With DFT-LDA, we obtain for GaIn4As3P2 (R3m) a calculated E_gap of 0.00 eV.

With HSE06 hybrid DFT, we obtain for SrPdAu4 (Amm2) a calculated E_gap of 0.00 eV.

Calculations on CsCu2BiCl6 (R-3) (at 1.5 GPa) with DD-RSH-CAM yield a calculated E_gap of 5.51 eV.

Calculations on ScHfCuZn (P4mm) with AM05 yield a calculated E_gap of 0.00 eV.

With HSE06 hybrid DFT, we obtain for LiAgCaPbBr6 (R3) a calculated E_gap of 4.39 eV.

With optB88-vdW, we obtain for CaMgPO4F (C2/c) (+2.25% shear strain between [100] and [010]) a calculated E_gap of 5.92 eV.

Calculations on CdZn4S3Te2 (R3m) (at 1 GPa) with GW (G0W0 from r2SCAN) yield a calculated E_gap of 1.51 eV.

Experiment gives LaNbO4 (C2/c) an optical gap of 4.35 eV (from a fit that allows for excitons, at an unstated temperature, by diffuse reflectance, on a powder). Calculations on tetragonal LaNbO4 (+3% strain along [001], no Poisson relaxation) with r2SCAN+SOC yield a calculated E_gap of 4.66 eV.

As measured, unstrained TiRh3 (Pm-3m) has a band gap of 0 eV (a metal, no gap). With rSCAN, we obtain for L12 TiRh3 (+3% strain along [001], no Poisson relaxation) a calculated E_gap of 0.00 eV.

Measurements on Al0.75Ga0.25N (alloy, wurtzite, P63mc) find a band gap of 5.25 eV (film, 300 K, deep-UV photoluminescence). With HSE06 hybrid DFT, we obtain for GaAl3N4 (P3m1) a calculated E_gap of 4.72 eV.

Calculations on SeOF2 (P1) (at 2 GPa) with HSE06+D3(BJ) yield a calculated E_gap of 5.69 eV.

Calculations on PbCdSn2Se4 (P2/m) (under biaxial strain of -0.8% in the (001) plane) with r2SCAN meta-GGA yield a calculated E_gap of 0.00 eV.

Calculations on Cd4Zn4S7Se (P3m1) with BLYP yield a calculated E_gap of 0.70 eV.

Measurements on unstrained Ca2V2O7 (P-1) find a band gap of 2.67 eV (powder, UV-visible absorption edge). Calculations on Ca2V2O7 (P-1) (+3% strain along [010], no Poisson relaxation) with GGA-PBEsol yield a calculated E_gap of 2.82 eV.

With r2SCAN meta-GGA, we obtain for K2NaH2F (Cm) (+2.4% biaxial strain in the (001) plane, other dimensions held) a calculated E_gap of 3.65 eV.

With HSEsol, we obtain for TaTiSi2C4 (P3m1) a calculated E_gap of 0.00 eV.

When Ag2HgSnS4 (orthorhombic) is measured, the band gap is 1.45 eV (77 K). Calculations on Ag2HgSnS4 (I-42m) with HSE06 hybrid DFT yield a calculated E_gap of 1.04 eV.

In the lab, unstrained PtNiSi (P-62m) shows a band gap of 0 eV (metallic, no gap). With N12, we obtain for PtNiSi (P3m1) (+2.4% [1-100] uniaxial strain) (remark: doubtful: it relaxed to a cell whose proportions differ from the given one's by over 8%) a calculated E_gap of 0.00 eV.

Calculations on CO2 (C2) ((001) in-plane biaxial strain of -3%, no out-of-plane cell relaxation) with DD-r2SCANH yield a calculated E_gap of 12.61 eV.

With r2SCAN meta-GGA, we obtain for ZnAsTe (Pmn2_1) (using the CoAsTe cell parameters) a calculated E_gap of 0.00 eV.

Calculations on Pb3Sn3SeS5 (Cm) with GGA-PBEsol yield a calculated E_gap of 0.32 eV.

Calculations on BNbO4 (F-43m) with HISS+SOC yield a calculated E_gap of 6.87 eV.

Calculations on PdAuAgIn (P4_2/mmc) with WC yield a calculated E_gap of 0.00 eV.

Calculations on W2HfSi2C5 (P3m1) with HSE12 yield a calculated E_gap of 0.00 eV.

As measured, ZnGeN2 (Pna21) has a band gap of 3.4 eV (direct). With DSH, we obtain for ZnGeN2 (R-3m) a calculated E_gap of 2.27 eV.

Experimentally, Sr2TiO3F2 (P4/nmm) has a band gap of 3.36 eV (powder, 295 K, diffuse reflectance). Calculations on Sr2TiO3F2 (P4/nmm) with GGA-PBEsol yield a calculated E_gap of 2.31 eV.

Calculations on CdPbGeO4 (Pmc2_1) with AM05 yield a calculated E_gap of 0.00 eV.

With PBEsol+DMFT, we obtain for Lu3MoO6 (R-3) (using the Y3MoO6 cell parameters) a calculated E_gap of 2.12 eV.

With B1WC, we obtain for Mg2Zn2SSe3 (P3m1) a calculated E_gap of 2.58 eV.

With HSE06 hybrid DFT, we obtain for GaAl2B2N5 (R3m) (under biaxial strain of -0.75% in the (0001) plane) a calculated E_gap of 3.67 eV.

With HSE06 hybrid DFT, we obtain for Na2CsNbO4 (I-42m) a calculated E_gap of 5.44 eV.

Calculations on CdB2O4 (Cccm) with r2SCAN meta-GGA yield a calculated E_gap of 3.75 eV.